GW (G0W0 from PBE) gives B1 LiCl (biaxial ε∥ = -1.5%, (110) plane) a calculated smallest direct gap of 9.002 eV. In the lab, unstrained LiCl (rock salt, Fm-3m) shows a band gap of 9.4 eV (mostly low-temperature values).

DFT-PBEsol predicts that InSn (P4/mmm, tetragonal) (remark: doubtful: the cell and its end members may not have kept one structure) has an energy of mixing from In and Sn in the I4/mmm structure of 6.003 meV/atom.

DFT-HSE06 predicts that half-Heusler ScPdSb has a calculated band gap of 0.50 eV. Experiment gives it a band gap of 0.23 eV.

DFT-r2SCAN predicts that tetragonal BaO2 (I4/mmm) (+1.2% biaxial strain in the (001) plane) (remark: without LO-TO splitting) has a highest zone-center phonon of 914 cm-1. In the lab, unstrained BaO2 (I4/mmm) shows a highest zone-centre phonon of 843 cm⁻¹ (powder, Raman).

DFT-r2SCAN gives VNbCN (Pmm2, orthorhombic) (at the lattice parameters of TaNbCN) a density of states within about 0.2 eV of the Fermi level of 0.774 states/eV per atom, a mean Fermi velocity of 2.419 10⁵ m/s, a Drude plasma energy (mean over directions) of 3.769 eV and a resistivity times mean free path, ρλ (mean over directions) of 10.12 10⁻¹⁶ Ω m².

DFT-PBE gives SrB6 (Pm-3m) a volume of 10.5 Å³/atom.

PET-MAD-S 1.6 (machine-learned potential) gives BiScInN3 (I4mm, tetragonal) (remark: without LO-TO splitting) a highest zone-center phonon of 546 cm-1.

DFT-r2SCAN gives Cs2NaInF6 (Fm-3m, cubic) a calculated smallest direct gap of 6.554 eV.

PBE+D3(BJ) gives AlB2N3 (I-4m2, tetragonal) (biaxial ε∥ = -1.6%, (001) plane) an electron effective mass of 0.44 m_e.

DFT-PBEsol predicts that half-Heusler LiZnP (-2.25% uniaxial deformation along [111]) has a volume of 15.1 Å³/atom. In experiments on unstrained LiZnP (F-43m), the volume is 16.08 Å³/atom (diffraction).

PET-OMAD-S (machine-learned potential) predicts that AgI (F-43m) has a volume of 33.8 Å³/atom. When it is measured, the volume is 34.31 Å³/atom (diffraction).

DFT-PBEsol predicts that wurtzite MgSe (biaxial ε∥ = -2%, (0001) plane) (remark: without LO-TO splitting) has a highest zone-center phonon of 303 cm-1.

DFT-PBEsol gives In4SbP3 (P-43m, cubic) a density of 5.076 g/cm³, a mean distance to the nearest neighbour of 2.597 Å, a lattice constant a of 6.041 Å, a mean distance from P to its 4 nearest neighbours of 2.577 Å and a mean distance from Sb to its 4 nearest neighbours of 2.742 Å.

DFT-PBEsol predicts that AlB2-type TiB2 (P6/mmm) (-4.5% biaxial strain in the (0001) plane) has a resistivity times mean free path, ρλ (along c) of 22.71 10⁻¹⁶ Ω m², an energy relative to the unstrained cell of 81.26 meV/atom and a mean in-plane stress, positive in tension of -37.34 GPa.

DFT-PBEsol gives Li2RhGa (F-43m, cubic) (remark: without LO-TO splitting) a highest zone-center phonon of 444 cm-1.

AM05 gives AlB2-type HfB2 (at p = 2.5 GPa) a density of states within about 0.2 eV of the Fermi level of 0.100 states/eV per atom.

DFT-PBEsol predicts that Ba2CaN2 (I4/mmm) has a formation energy of -0.37 eV/atom.

PET-OMat-S (machine-learned potential) predicts that Y2C (R-3m, rhombohedral) (+3% uniaxial deformation along [0001]) has a lowest optical phonon at the zone centre (negative if imaginary) of 130.9 cm⁻¹.

SevenNet-l3i5 (machine-learned potential) predicts that MgGeN2 (R-3m) has a bulk modulus of 178 GPa.

DFT-PBE predicts that HfTiGe (R3m, rhombohedral) (remark: doubtful: it includes the strain energy of another functional's geometry) has a formation energy of -0.15 eV/atom.

GW (G0W0 from PBE) gives cubic Rb2S (biaxial ε∥ = +1.2%, (110) plane) a calculated smallest direct gap of 3.952 eV.

PET-OMAD-S (machine-learned potential) gives KBi2 (Fd-3m) a shear modulus (Hill average) of 11.91 GPa, a Young's modulus (Hill average) of 31.60 GPa, an elastic constant C11 of 43.19 GPa, an elastic constant C12 of 24.13 GPa, an elastic constant C44 of 13.82 GPa and a Poisson's ratio (Hill average) of 0.327.

DFT-r2SCAN gives C15 ZrMo2 (biaxial ε∥ = +2.4%, (001) plane) a volume of 18.6 Å³/atom. Experimentally, unstrained ZrMo2 (Fd-3m) has a volume of 17.92 Å³/atom (diffraction).

DFT (LDA) gives cubic SrCl2 (remark: without LO-TO splitting) a highest zone-center phonon of 191 cm-1.

DFT-PBEsol gives MgZnSSe (P3m1, trigonal) (at p = 3 GPa) (remark: without LO-TO splitting) a highest zone-center phonon of 373 cm-1.

DFT-PBEsol predicts that Y2ScGaN4 (R-3m, rhombohedral) has a lowest optical phonon at the zone centre (negative if imaginary) of 77.19 cm⁻¹, a mean electronic relative permittivity of 10.43, a mean linear thermal expansion coefficient at 300 K of 10.67 10⁻⁶/K, a thermal expansion coefficient across the c axis at 300 K of 10.87 10⁻⁶/K, a thermal expansion coefficient along the c axis at 300 K of 10.27 10⁻⁶/K and a mean Grüneisen parameter at 300 K of 2.189.

DFT-PBEsol predicts that GaBP2 (P-4m2, tetragonal) has an elastic constant C33 of 223.3 GPa, an elastic constant C44 of 91.25 GPa, a Poisson's ratio (Hill average) of 0.220, a Vickers hardness (empirical estimate) of 12.24 GPa, a longitudinal speed of sound in a polycrystal of 7.685 km/s and a transverse speed of sound in a polycrystal of 4.604 km/s.

vdW-DF-cx gives ScBO3 (R-3c, rhombohedral) (at the lattice parameters of LuBO3) (remark: doubtful) a hole mass (harmonic mean over directions) of 1.843 m_e.

PET-OMat-S (machine-learned potential) predicts that Al2AsSb (P-4m2) (+2% biaxial strain in the (001) plane) has an energy relative to the unstrained cell of 5.713 meV/atom and a mean in-plane stress, positive in tension of 1.665 GPa.

PET-OMAD-S (machine-learned potential) gives Ga2Se3 (R-3c, rhombohedral) (remark: without LO-TO splitting) a highest zone-center phonon of 218 cm-1.

PW91 predicts that Ti2Cd (I4/mmm, tetragonal) (biaxial ε∥ = +1.6%, (001) plane) has a density of states within about 0.2 eV of the Fermi level of 0.701 states/eV per atom and a mean Fermi velocity of 2.635 10⁵ m/s.

PET-OMAD-S (machine-learned potential) gives fcc Pb a bulk modulus of 39 GPa. Experiment gives Pb (Fm-3m) a bulk modulus of 41 GPa (approximate value).